Calculated properties

| compound | space group | system | method | remark | maximum zone-center phonon frequency (no LO-TO splitting) [cm^-1] | expt. |
|---|---|---|---|---|---|---|
| Ta3Ru4Cu | Pmmm | uniaxial strain ∥ [001]: +3% | MACE-MPA-0 (machine-learned potential) | without LO-TO splitting | 220 | - |
| Al5P2AsSb2 | I-4m2 | - | DFT-PBEsol | without LO-TO splitting | 414 | - |
| NiAl | Pmmn | - | hybrid DFT (HSE06) | without LO-TO splitting | 354 | - |
| Li4HCl2Br | P2/m | - | DFT-PBEsol | without LO-TO splitting | 715 | - |
| PdSnBi2 | Cmmm | with the lattice vectors of PdSnSb2 | hybrid DFT (HSE06) | without LO-TO splitting | 192 | - |
| Na2BiInTe4 | P2/m | - | DFT-PBEsol | without LO-TO splitting | 156 | - |
| CsAlTe2 | I4/mcm | - | DFT (r2SCAN) | without LO-TO splitting | 341 | - |
| CsTl2I3 | P-3m1 | - | DFT (r2SCAN) | without LO-TO splitting | 81 | - |
| Ta2Nb2CN | P3m1 | - | DFT (r2SCAN) | without LO-TO splitting | 634 | - |
| Li2CdSnBr6 | R3 | +1.5% biaxial strain in the (10-10) plane | hybrid DFT (HSE06) | without LO-TO splitting | 214 | - |
| Mg2GeO4 | Cmc21 | - | DFT-PBEsol | without LO-TO splitting | 732 | Mg2GeO4 (Fd-3m): highest zone-centre phonon = 777 cm⁻¹ (powder, Raman) |
| CuPdIn | C2/m | - | MACE-MPA-0 (machine-learned potential) | without LO-TO splitting | 177 | - |
| Ba2ZrTaO6 | P4/mmm | - | DFT-PBEsol | without LO-TO splitting | 714 | - |
| Na2SnGeTe4 | Fmm2 | - | DFT-PBEsol | without LO-TO splitting | 218 | - |
| Ti3S5Se | Cm | with the lattice vectors of Hf3S5Se | rVV10 | without LO-TO splitting | 327 | - |
| CdBiP | I212121 | - | DFT-PBEsol | without LO-TO splitting | 319 | - |
| PdP2 | C2/c | - | DFT-PBEsol | without LO-TO splitting | 458 | - |
| BaSrCrTaO6 | F-43m | pressurized to 2 GPa | DFT-PBEsol | not the ground state; without LO-TO splitting | 822 | - |
| V2HfWS8 | Pmm2 | - | HSE06+D3(BJ) | without LO-TO splitting | 448 | - |
| Ag3Cu | P4/mmm | - | DFT-PBEsol | without LO-TO splitting | 200 | - |
| Ir5Ni | P4/mmm | +2% biaxial strain in the (110) plane | DFT-PBEsol | without LO-TO splitting | 230 | - |
| hexagonal WC | P-6m2 | +1.5% biaxial strain in the (11-20) plane | DFT-PBEsol | without LO-TO splitting | 603 | - |
| LaGa6Zn | P4/mmm | - | DFT-PBEsol | without LO-TO splitting | 253 | - |
| MgAs2 | I4122 | - | PET-OMat-S+D3(BJ) (machine-learned potential) | without LO-TO splitting | 307 | - |